Computed values

compound	symmetry	theory	remark	result	experimental value
tetragonal Al₂Ba₃O₆	I4/mmm	HSE	-	calculated smallest direct gap 3.06 eV	-
monoclinic HgCu₂SiSeS₃	Cm	r²SCAN	-	calculated smallest direct gap 0.59 eV	-
monoclinic palladium(II) sulfite	P2₁/m	HSE	-	calculated smallest direct gap 2.71 eV	-
orthorhombic GaInBa₂O₅	Imma	HSE	-	calculated smallest direct gap 2.91 eV; calculated band gap including spin-orbit coupling 2.91 eV	-
orthorhombic Al₁₀Ge₂O₁₉	Cmc2₁	HSE	-	calculated smallest direct gap 4.21 eV	-
rhombohedral NdKO₂	R3̄m	HSE	4f levels left out	calculated smallest direct gap 5.22 eV	-
monoclinic GeSiS₃	P2₁/c	r²SCAN+rVV10	-	calculated smallest direct gap 2.34 eV	-
orthorhombic Be₂MgTe₃	Cmc2₁	HSE	-	calculated smallest direct gap 3.36 eV	-
monoclinic cobalt(II) metaphosphate	C2/c	r²SCAN+U+rVV10	-	calculated smallest direct gap 3.75 eV	-
cubic MgRbBO₃	P2₁3	HSE	-	calculated smallest direct gap 6.34 eV; calculated band gap including spin-orbit coupling 6.19 eV	-
zinc-blende beryllium polonide	-	HSE	-	calculated smallest direct gap 2.53 eV; calculated band gap including spin-orbit coupling 1.37 eV; ρ 7.25 g/cm3; decomposition energy (negative if stable) -152 meV/atom	density 7.3 g/cm³ (sphalerite)
orthorhombic mercuric peroxide	Pbca	HSE	-	calculated smallest direct gap 2.60 eV; calculated band gap including spin-orbit coupling 2.14 eV; ρ 8.09 g/cm3; decomposition energy (negative if stable) 312 meV/atom	-
orthorhombic Sn₂Ca₅As₆	Pbam	HSE	-	calculated smallest direct gap 0.90 eV; calculated band gap including spin-orbit coupling 0.80 eV	-
pyrite-type MgSe₂	-	HSE	-	calculated smallest direct gap 2.83 eV; calculated band gap including spin-orbit coupling 2.62 eV	-
orthorhombic Pa₂NdO₆	Immm	HSE	4f levels left out	calculated smallest direct gap 1.21 eV	-
LiAgF2	R-3m	HSE	-	calculated smallest direct gap 5.02 eV	-
zircon-type lutetium vanadate	-	HSE	-	calculated smallest direct gap 4.49 eV	band gap 3.79 eV (normal-incidence reflectance maximum)
cubic Nb₂Hg₂O₇	Fd3̄m	HSE	-	calculated smallest direct gap 2.65 eV; ρ 8.13 g/cm3; decomposition energy (negative if stable) 4 meV/atom	-
orthorhombic ZrY₂O₅	Pnma	PBE0	-	calculated smallest direct gap 5.46 eV; ρ 6.19 g/cm3; decomposition energy (negative if stable) 50 meV/atom	-
orthorhombic MoBi₂O₆	Cmce	HSE	-	calculated smallest direct gap 1.07 eV; calculated band gap including spin-orbit coupling 0.95 eV	MoBi2O6 (Aurivillius layered, Pca21): band gap 2.72 eV (powder, 300 K, UV-Vis diffuse reflectance)
rhombohedral YNaSe₂	R3̄m	HSE	-	calculated smallest direct gap 3.72 eV; calculated band gap including spin-orbit coupling 2.52 eV	-
monoclinic AlIn₃N₄	Cm	HSE	-	calculated smallest direct gap 1.44 eV	-
tetragonal TiGeO₄	I4₁md	HSE	-	calculated smallest direct gap 3.17 eV; calculated band gap including spin-orbit coupling 3.17 eV	-
monoclinic bis(pentafluorophenyl)tellurium	P2₁	HSE	-	calculated smallest direct gap 3.74 eV	-